Computed values

formula & symmetry & case & expt. & functional & cell volume per atom [Å^3/atom] \\
\hline
lead tetroxide & #55 & (001)-plane biaxial strain: +0.5% & unstrained Pb3O4 (P42/mbc): volume 18.20 Å³/atom (293 K, diffraction) & r2SCAN+rVV10 & 16.6 \\
Pb2Sn4CdHgTe8 & Fmmm & - & - & PET-MAD-S 1.6 (machine-learned potential) & 32.1 \\
Ba1 Cu1 O6 Te1 & #149 & - & - & GAM & 15.4 \\
Pt1 S4 Ta1 & #10 & - & - & rev-vdW-DF2 & 19.7 \\
thortveitite-type Sc2Ge2O7 & C2/m & at 6 GPa & - & HSE06 & 12.0 \\
B2 C2 Li1 Na1 & #187 & +3% uniaxial deformation along [0001] & - & CHGNet 0.3.0 (machine-learned potential) & 9.0 \\
Ag1 Ba1 Bi1 Sr1 & #216 & - & - & LDA & 32.0 \\
Al5 As1 Ga3 N7 & #156 & - & - & r2SCAN & 12.5 \\
Ba4Ni & Pm-3m & - & - & HSE06 & 52.0 \\
F1 H1 O1 & #19 & - & - & HSE06+D3 & 10.1 \\
Au12 Sb1 Sn3 & #42 & - & - & r2SCAN & 19.3 \\
SmAuO2 & R-3m & - & - & PBEsol & 17.2 \\
F6 H8 N2 Ti1 & #164 & - & volume 8.39 Å³/atom (diffraction) & HSE06+D3 & 8.4 \\
Mg1 Se5 Sr4 & #139 & - & - & r2SCAN & 29.1 \\
Ga7P2As3Sb2 & Cm & at 2 GPa & - & WC & 23.1 \\
bcc tantalum metal & - & (111)-plane biaxial strain: +1% & unstrained Ta (Im-3m): volume 18.06 Å³/atom (diffraction) & GAM & 18.6 \\